With r2SCAN+D3(BJ), we obtain for α-Bi2SeO5 (-1.6% biaxial strain in the (100) plane) a length of lattice vector a of 11.52 angstrom, a cell length b of 16.01 angstrom, a lattice constant c of 5.393 angstrom, a density ρ of 7.705 g/cc, an average nearest-neighbor distance of 1.924 angstrom and a min. O–1NN distance of 1.698 angstrom. In the lab, Bi2SeO5 (Aem2) shows a = 11.425, b = 16.244, c = 5.487 Å (293 K, diffraction, on the paper's own axes). With DFT (r2SCAN), we obtain for Sr2Y2AgAuSe2Te4 in Amm2 a length of lattice vector a of 10.88 angstrom, a cell length b of 4.374 angstrom, a lattice constant c of 14.59 angstrom, a density ρ of 6.346 g/cc and an average nearest-neighbor distance of 2.828 angstrom. With DFT (r2SCAN), we obtain for BaCaS2 in P63/mmc a length of lattice vector a of 4.219 angstrom, a lattice constant c of 14.31 angstrom, a density ρ of 3.636 g/cc and an average nearest-neighbor distance of 2.967 angstrom. Calculations on Ta2O5 in Cmmm with DFT (r2SCAN) yield a length of lattice vector a of 3.838 angstrom, a cell length b of 13.03 angstrom, a lattice constant c of 3.858 angstrom, a density ρ of 7.604 g/cc and an average nearest-neighbor distance of 1.933 angstrom. As measured, Ta2O5 (rhombic) has a density of 8.2 g/cm³. Calculations on SiSSe in C2/m (at 4 GPa) with HSE06+D3 yield a length of lattice vector a of 10.60 angstrom, a cell length b of 5.561 angstrom, a density ρ of 3.433 g/cc, an average nearest-neighbor distance of 2.161 angstrom, a min. Si–1NN distance of 2.115 angstrom and a longest Si bond length in the first coordination shell of 2.252 angstrom. Experimentally, SiSSe (phase not stated) at ambient pressure has a density of 2.67 g/cm³ (orthorhombic, shock-synthesised, X-ray density). With hybrid DFT (HSE06), we obtain for Rb2TlI3 in Immm (-1.5% biaxial strain in the (001) plane) a length of lattice vector a of 5.107 angstrom, a cell length b of 7.217 angstrom, a lattice constant c of 15.77 angstrom, a density ρ of 4.320 g/cc, an average nearest-neighbor distance of 3.601 angstrom and a min. Tl–1NN distance of 3.592 angstrom. Calculations on AgCd2AlO4 in I-42m with DFT (r2SCAN) yield a length of lattice vector a of 5.116 angstrom, a lattice constant c of 8.755 angstrom, a density ρ of 6.141 g/cc, an average nearest-neighbor distance of 1.950 angstrom and an average distance between Cd and its 4 nearest neighbours of 2.191 angstrom. With DFT (r2SCAN), we obtain for Cs2Pb2STe2 in C2/m a length of lattice vector a of 15.51 angstrom, a cell length b of 5.385 angstrom, a lattice constant c of 8.683 angstrom, a density ρ of 5.151 g/cc, an average nearest-neighbor distance of 3.073 angstrom and a conventional unit cell angle β of 120.7 deg.